DFT results

rhombohedral GeBi₂Te₄ in R3m by r2SCAN+rVV10 -> volume 32.8 Å³/atom; vs experiment: GeBi2Te4 (R-3m): volume 29.61 Å³/atom (diffraction)
monoclinic W₂MoS₅Te in Cm by PBE+D3(BJ) -> lattice constant a 12.68 Å, lattice constant b 3.215 Å, lattice constant c 9.755 Å, density 7.440 g/cm³, mean distance to the nearest neighbour 2.434 Å, β of the conventional cell 122.5 °
trigonal WSSe in P3̄m1, nanosheet, 3 layers by LDA (VWN) -> mean electron effective mass 0.54 m_e
B2 NiAl in Pm3̄m, Zn dopant on a Ni site, 1 in 16 by PBEsol (remark: doubtful: it includes the strain energy of another functional's geometry) -> substitution energy 1.53 eV
trigonal BaNa₂S₂ in P3̄m1 by r2SCAN -> computed smallest direct gap 3.622 eV
WC-type NbN(112̄0) surface, 5.9 Å film by PBEsol (remark: doubtful: it includes the strain energy of another functional's geometry) -> surface energy 3.14 J/m2
Hf5TiN6 in P4/mmm by rSCAN -> density of states within about 0.4 eV of the Fermi level 0.324 states/eV per atom
monoclinic ordered Cd₀.₈Zn₀.₂Se₀.₂S₀.₈ in Cm by PW91 -> mean electron effective mass 0.11 m_e
MnP-type ZrTe(001) surface, 3.5 Å film by LDA -> density of states within about 0.2 eV of the Fermi level 1.727 states/eV per atom
Pd2TeS3 in P21 by PBE -> density of states within about 0.4 eV of the Fermi level 0.594 states/eV per atom
MoSSe, nanosheet by PBE (remark: doubtful) -> ionization energy 6.01 eV
PdTeSe in P213 by MACE-MPA-0 (machine-learned potential) -> volume 22.6 Å³/atom
trigonal NbBiCl in P3m1, nanosheet, 1 layer by rev-vdW-DF2 -> cleavage energy 0.29 J/m2
orthorhombic ordered ZrPtSi₁.₅Ge₀.₅ in Pmm2 by MACE-MPA-0 (machine-learned potential) -> elastic Debye temperature 328.6 K
monoclinic ordered Zn₀.₅Cd₁.₅SnO₄ in Pm by PBE -> hole mass (harmonic mean over directions) 2.820 m_e
InSb, film with its surfaces parallel to the (110) planes, about 11 Å thick, with Bi for the outermost Sb by PBEsol -> computed band gap 0.47 eV